First-principles data

TM run on Ag5SbO4Te in P4/nmm, #129 (remark: doubtful: it includes the strain energy of another functional's geometry) finished: formation energy per atom = -0.47 eV per atom
PET-MAD-S 1.6 (machine-learned potential) run on CaPtInSn in Cmc2_1, #36, at p = 2 GPa finished: G_VRH = 36.52 GPa, polycrystalline Young's modulus (Hill) = 94.14 GPa, Poisson's ratio (Hill) = 0.289, isotropic aggregate V_P = 3.740 km/s, shear sound speed (polycrystalline) = 2.038 km/s, Debye temperature Θ_D from the average sound velocity = 241.1 K
r2SCAN run on Ga4NPAs2 in C2 finished: mass density = 5.221 g/cm^3, average nearest-neighbor distance = 2.262 angstrom, length of lattice vector a = 7.561 angstrom, lattice parameter b = 21.08 angstrom, length of lattice vector c = 5.346 angstrom, conventional-cell β = 135.0 °
rev-vdW-DF2 run on orthorhombic germanium(II) sulfide in Pnma, #62, [100]–[010] shear strain: +5.4% (remark: doubtful) finished: hole effective mass (harmonic mean over directions) = 0.450 m₀; vs measured: unstrained GeS (orthorhombic layered, Pnma): hole mass = 1.59 m_e (along b, 77 K, ARPES)
HSE12+SOC run on bismuth diselenide in P-1, #2, at p = 1 GPa finished: calculated energy gap = 0.44 eV
HSE06 run on SrAg2SnSe4 in I-42m, #121, lattice parameters set to CaAg2SnSe4 values finished: calculated energy gap = 1.67 eV
HSE06 run on germanium oxide in C2/m, #12, -0.5% strain applied along the [001] axis finished: length of lattice vector a = 11.14 angstrom, lattice parameter b = 15.65 angstrom, length of lattice vector c = 9.339 angstrom, mass density = 2.653 g/cm^3, average nearest-neighbor distance = 1.728 angstrom, shortest O–neighbor distance in the first coordination shell = 1.717 angstrom; vs measured: unstrained GeO2 (phase not stated): density = 4.228 g/cm³ (298 K)
r2SCAN+D3(BJ) run on C6Al2Cl10N2S4 in P-1, #2, at p = 1.5 GPa (remark: doubtful) finished: CBM effective mass = 1.86 m₀
r2SCAN+SOC run on ordered Ba0.5Sr0.5NiZnGe2 in C222, #21, at p = 4 GPa finished: density of states within about 0.2 eV of the Fermi energy = 0.458 states/eV per atom
PET-OMAD-S (machine-learned potential) run on Cd2Pb2SSe3 in P3m1 (remark: without LO-TO splitting) finished: highest Γ-point phonon frequency = 217 1/cm
PBEsol run on ScIn2B2N5 in R3m, #160 finished: calculated energy gap = 0.66 eV
r2SCAN run on MgCu2Zn6 in C2/m finished: mass density = 7.207 g/cm^3, average nearest-neighbor distance = 2.543 angstrom, length of lattice vector a = 7.811 angstrom, lattice parameter b = 4.056 angstrom, length of lattice vector c = 8.005 angstrom, conventional-cell β = 99.00 °
LDA run on ZrSi3 in Pm-3m, #221 finished: bulk modulus K = 126 GPa
PBEsol run on MgRhF6 in P-3 finished: density of states within about 0.4 eV of the Fermi energy = 0.944 states/eV per atom, spin polarization P close to the Fermi level = -16.25 %, highest spin magnetic moment among all atomic sites = 0.428 μB
r2SCAN run on AlB6Sb7 in R3, #146 finished: CBM effective mass = 0.31 m₀
HSE12s run on Au2PSe in R-3m, #166 finished: density of states within about 0.2 eV of the Fermi energy = 0.376 states/eV per atom, mean Fermi velocity ⟨v_F⟩ = 8.606 10⁵ m/s
BLYP+D3 run on NaLiZnS2 in P3m1 finished: hole effective mass (harmonic mean over directions) = 0.760 m₀
EAM (force field) run on Ni4Cu5 in I4/mmm, #139 finished: cell volume per atom = 11.4 Å³ per atom
PBEsol run on Zr4Mo3 in C2/m finished: cell volume per atom = 18.7 Å³ per atom
r2SCAN run on Sn2Ge3Se5 in Immm, -1.5% biaxial strain in the (001) plane finished: longest Ge–X distance (X = first-shell neighbor) = 2.855 angstrom, strain perpendicular to the (001) plane = 0.931 %
PBEsol run on LaYAl2O6 in R32, #155 finished: cell volume per atom = 10.5 Å³ per atom
r2SCAN run on NiAuIn in Imma, #74, +0.8% strain applied along the [010] axis finished: length of lattice vector a = 5.534 angstrom, lattice parameter b = 6.698 angstrom, length of lattice vector c = 5.955 angstrom, mass density = 11.15 g/cm^3, average nearest-neighbor distance = 2.633 angstrom, shortest Au–neighbor distance in the first coordination shell = 2.633 angstrom
HSE06+BSE run on anatase (titanium(IV) oxide), -1.5% strain applied along the [100] axis finished: median ħω of optical transitions = 5.930 eV
PBEsol run on TiRuRhAl in F-43m, -2.4% biaxial strain in the (110) plane finished: cell volume per atom = 13.2 Å³ per atom
HSE06 run on MgTe in Fm-3m, +1% uniaxial strain along [001] finished: cell volume per atom = 26.1 Å³ per atom; vs measured: unstrained MgTe (P63mc): volume = 32.42 Å³/atom (diffraction)
mBJ run on BaTaNO2 in Imma, #74 finished: calculated energy gap = 1.44 eV; vs measured: BaTaNO2 (cubic perovskite, Pm-3m): band gap = 1.8 eV (powder, diffuse reflectance)
revTPSS run on krypton in Fm-3m, #225, at p = 1.5 GPa finished: CBM effective mass = 0.43 m₀; vs measured: Kr (solid, Fm-3m) at ambient pressure: electron mass = 0.5 m_e (from Wannier series of methyl iodide impurity, impurity absorption spectra)
HSE06 run on mercury(II) sulfide in Pm-3m, #221 finished: calculated energy gap = 0.00 eV; vs measured: HgS (α (trigonal)): band gap = 2.0 eV
r2SCAN run on Sr2LuBiO6 in C2/m, #12 finished: G_VRH = 66.93 GPa, polycrystalline Young's modulus (Hill) = 172.2 GPa, Poisson's ratio (Hill) = 0.287, isotropic aggregate V_P = 5.494 km/s, shear sound speed (polycrystalline) = 3.004 km/s
PBE0@PBE run on ZrPtS4 in P2/m, +1% biaxial strain in the (100) plane finished: calculated lowest direct band-gap energy E_dir = 2.492 eV
rev-vdW-DF2 run on CuZnScO3 in P3m1, #156 (remark: doubtful: the gap is so narrow that the bands may be crossed or inverted) finished: calculated energy gap = 0.06 eV
HSEsol+SOC run on NbRu5PtAl5 in I-4m2, #119 finished: density of states within about 0.4 eV of the Fermi energy = 0.251 states/eV per atom